Calculated properties

With r2SCAN+D3(BJ), we obtain for a neutral Se self-interstitial in ZrTaSnSe6 (space group P3m1) (supercell size: 36 atoms, reference: pure elements) a formation energy of 2.06 eV.

With DFT-PBEsol, we obtain for the Ni2PdSb4 (001) surface (space group C2/m) (15.9-Å-thick slab) a work function of 4.58 eV.

Calculations on the (001) surface of CuTaS3 (space group Pnma) (5.8 Å film) with AM05 yield an ionization potential of 5.36 eV.

Calculations on a neutral Au vacancy (2-fold site) in Au2PbP2 (space group Cmcm) (30-atom cell) with DFT (LDA) yield a density of states within about 0.4 eV of the Fermi level of 0.316 states/eV per atom.

Calculations on a neutral N self-interstitial in anti-NiAs-type niobium(III) nitride (nitrogen-rich, 36 atoms/cell) with DFT (r2SCAN) yield a formation energy of 4.26 eV.

Measurements on CeO2 (Fm-3m) find an electron affinity of 4 eV (from conduction band minimum versus vacuum). With TPSS, we obtain for the cubic ceric oxide (111) surface (6.3-Å-thick slab) an electron affinity of 4.37 eV.

Calculations on ordered BiSb2Te2.5Se0.5 (space group P3m1) with DFT (LDA) yield a volume of 30.9 Å³ per atom.

With DFT-PBEsol, we obtain for a neutral N vacancy (next to 3 Ge) in ordered Ge1.5Si1.5N4 (space group P-6) (28 atoms/cell) (remark: doubtful) a net spin moment of the cell of 0.999 μB.

With HSEsol, we obtain for a neutral Ge vacancy in GeSi2N4 (space group Cc) (28-atom cell) a calculated widest gap near the Fermi level of 2.311 eV, a calculated gap between filled and empty levels of 1.219 eV, a net spin moment of the cell of 4 μB and a largest spin moment on one atom of 0.558 μB.

In experiments on InN (P63mc), the electron affinity is 5.8 eV. With DFT-PBE, we obtain for the (11-20) surface of wurtzite InN (space group P63mc) (5.4 Å film) an electron affinity of 4.81 eV.

With DFT-PBEsol, we obtain for a neutral Fe-on-Ag antisite in Fe3Ag (space group Pm-3m) (iron-rich, 32 atoms/cell) a formation energy of 0.84 eV.

With BLYP, we obtain for W2MoSi6 (space group Fmmm) a density of states within about 0.2 eV of the Fermi level of 0.076 states/eV per atom.

Calculations on the Ni3In2Bi2 (001) surface (space group C2/m) (10.2-Å-thick slab) with DFT (LDA) yield a density of states within about 0.2 eV of the Fermi level of 0.602 states/eV per atom.

Calculations on Hg substituting for Al in ordered Ga0.5Al0.5N (space group C222) (in-plane biaxial strain of -0.5%, (110) orientation (pseudocubic {100}), 1-in-8 substitution) with DFT-PBE yield a substitution energy of 7.02 eV.

Measurements on TiAl (P4/mmm) find a formation enthalpy of -72.7 kJ/mol. Calculations on gamma-titanium monoaluminide (space group P4/mmm) with PET-OMAD-S (machine-learned potential) yield a formation energy of -0.41 eV per atom.

With DFT (r2SCAN), we obtain for Hf2Nb3WN6 (space group P3m1) a formation energy of -1.24 eV per atom.

Calculations on P substituting for S (site 1 of 3) in TaWS3Se (space group P3m1) (dopant: P, 16.7%) with DFT (LDA) yield a density of states within about 0.4 eV of the Fermi level of 0.380 states/eV per atom.

When GeSe (Pnma) is measured, the band gap is 1.26 eV (nanostructure, 4 layers, diffuse reflectance). With rev-vdW-DF2, we obtain for a free-standing 2D crystal of alpha-germanium(II) selenide (N = 2 layers) a calculated band gap of 1.01 eV.

In the lab, ZnS (F-43m) shows a volume of 20.51 Å³/atom (diffraction). Calculations on zinc-blende ZnS (space group F-43m) with DFT (LDA) yield a volume of 18.7 Å³ per atom.

Calculations on Ta substituting for W in a sheet of WTe2 (14.3% Ta) with DFT-PBEsol (remark: doubtful: the moment doesn't fit the electron count, so bands are partly filled on this k-mesh) yield a net spin moment of the cell of 0.555 μB and a largest spin moment on one atom of 0.069 μB.

With revPBE, we obtain for HfNb2Mo3N6 (space group P-62m) (remark: doubtful: it includes the strain energy of another functional's geometry) an energy of mixing from NbMoN2 and HfMoN2 in the P-6m2 structure of -10.51 meV/atom.

Calculations on Mg3InPt4Zn4 (space group Pmm2) with DFT-PBEsol yield a density of states within about 0.4 eV of the Fermi level of 0.300 states/eV per atom and an energy of mixing from MgPtZn and InPtZn in the Imma structure of -18.39 meV/atom.

With MEAM (force field), we obtain for a neutral Ti self-interstitial in α-titanium (supercell size: 36 atoms, reference: pure elements) a formation energy of 4.95 eV.

Measurements on AlSb (phase not stated) find an ionisation energy of 5.22 eV (photothreshold). With WC, we obtain for the (11-20) surface of wurtzite AlSb (space group P63mc) (6.5 Å film) an ionization potential of 4.92 eV.

With hybrid DFT (HSE06), we obtain for the (11-20) surface of Ge5Si (space group P3m1) (6.1 Å film, hydrogen-capped) an ionization potential of 5.10 eV.

With PET-OMat-S (machine-learned potential), we obtain for MgCo6Si5Ge (space group P-6m2) (remark: doubtful: the cell and its end members may not have kept one structure) an energy of mixing from MgCo6Ge6 and MgCo6Si6 in the P6/mmm structure of 12.97 meV/atom.

With DFT-PBEsol, we obtain for Pb substituting for Al in ordered In0.5Al0.5Sb (space group P-4m2) (doped with 25% lead and biaxially strained by +1% in the (001) plane) a lattice constant a of 4.526 Å, a lattice constant c of 6.471 Å, a mean distance from the doped site to its 4 nearest neighbours of 2.920 Å and a change in volume per atom of 3.311 %.

Calculations on vanadium substituting for Ta in TaWS4 (space group P-6m2) (1 out of 4) with PBE+D3(BJ) yield a density of states within about 0.4 eV of the Fermi level of 0.310 states/eV per atom, a spin polarisation near the Fermi level of -7.52 %, a net spin moment of the cell of 1.644 μB and a largest spin moment on one atom of 0.869 μB.

Calculations on Bi substituting for Sb in CaMn2Sb2 (space group P-3m1) (1 out of 12) with DFT-PBEsol (remark: doubtful: it includes the strain energy of another functional's geometry) yield a substitution energy of 0.59 eV.

With DFT-PBE, we obtain for the epsilon-elemental iron (10-11) surface (7.5-Å-thick slab) (remark: doubtful) a density of states within about 0.2 eV of the Fermi level of 1.750 states/eV per atom.

With DFT (r2SCAN), we obtain for the (11-20) surface of AlBNP (space group P3m1) (9.5 Å film) a calculated band gap of 1.92 eV.

Calculations on the wurtzite-derived magnesium germanium nitride (100) surface (13.8-Å-thick slab) with DFT-PBEsol yield an electron affinity of 3.46 eV.